DFT results

When ordered Sn0.25Ge0.125Si0.625 (No. 6) (+1.5% biaxial strain in the (100) plane) is calculated with B3PW91, the calculated bandgap is 0.99 eV.
When h-scandium mononitride (No. 194) (started as P63/mmc) is calculated with DFT (PBEsol), the calculated bandgap is 0.33 eV. Experiment gives ScN (Fm-3m) a band gap of 0.9 eV.
We ran HSE06 hybrid DFT on BiLiNF (No. 156) and found that its calculated bandgap is 2.40 eV.
We ran DFT (PBEsol) on TaNbP2 (P-6) and found that its calculated bandgap is 0.00 eV.
We ran HSE06@PBE on ordered Cd0.5Zn0.5Se (No. 160) (+4.5% biaxial strain in the (0001) plane, other dimensions held) and found that its calculated bandgap is 1.34 eV. Measurements on unstrained Cd0.5Zn0.5Se (alloy, F-43m) find a band gap of 2.1 eV (experimental value quoted from Adachi's 2009 compilation).
We ran PBEsol+D3(BJ) on spinel CdIn2Se4 (Fd-3m) (+2.4% uniaxial strain along [111]) and found that its calculated bandgap is 0.00 eV. When unstrained CdIn2Se4 (pseudocubic, P-42m) is measured, the band gap is 1.61 eV (300 K, indirect, optical).
We ran mBJ on SnSi6Ge7 (No. 5) (-0.5% biaxial strain in the (100) plane) and found that its calculated bandgap is 1.10 eV.
When In2Ca3As4 (No. 58) (-3% biaxial strain in the (010) plane) is calculated with HSEsol, the calculated bandgap is 0.93 eV.
We ran GW (G₀W₀@PBE) on rutile HfO2 (P42/mnm) (+1.5% biaxial strain in the (001) plane) and found that its calculated bandgap is 5.30 eV. In the lab, unstrained HfO2 (phase not stated) shows a band gap of 5.8 eV (approximate value).
When ordered Mg0.5Cd0.25Zn0.25O (No. 99) (-0.8% uniaxial strain along [110]) is calculated with r2SCAN+D4, the calculated bandgap is 1.17 eV.
When Sb2Te3 (R-3m) (+2% biaxial strain in the (0001) plane, other dimensions held) is calculated with PBEsol+D3, the calculated bandgap is 0.00 eV. Experiment gives unstrained Sb2Te3 (R-3m) a band gap of 0.3 eV (300 K).
When LAO (No. 140) is calculated with HSE06 hybrid DFT, the calculated bandgap is 4.96 eV. In experiments on LaAlO3 (perovskite), the band gap is 5.6 eV (d-state bandgap).
When TiLa2MgO6 (No. 148) is calculated with HSEsol, the calculated bandgap is 4.93 eV.
We ran HSEsol on CuRb2SbCl6 (No. 225) and found that its calculated bandgap is 1.57 eV.
When cubic STO (+4.5% biaxial strain in the (001) plane) is calculated with HSE06 hybrid DFT, the calculated bandgap is 3.13 eV. Experiment gives unstrained SrTiO3 (Pm-3m) a band gap of 3.2 eV (298 K).
When a nanosheet of PtSeTe is calculated with HSE06 hybrid DFT, the calculated bandgap is 1.52 eV.